Calculated properties

[HSE06@PBE] GaAlO3 (space group R32), -3.6% biaxial strain in the (11-20) plane: calculated bandgap = 6.19 eV [experimental value: GaAlO3 (alloy, R-3c): band gap = 6.45 eV (film, XPS energy-loss onset)]
[rev-vdW-DF2] HfSSe (space group P3m1): GH = 26.46 GPa, VRH-averaged elastic modulus E = 64.68 GPa, stiffness matrix element C11 = 134.2 GPa, stiffness matrix element C12 = 26.73 GPa, stiffness matrix element C13 = 10.59 GPa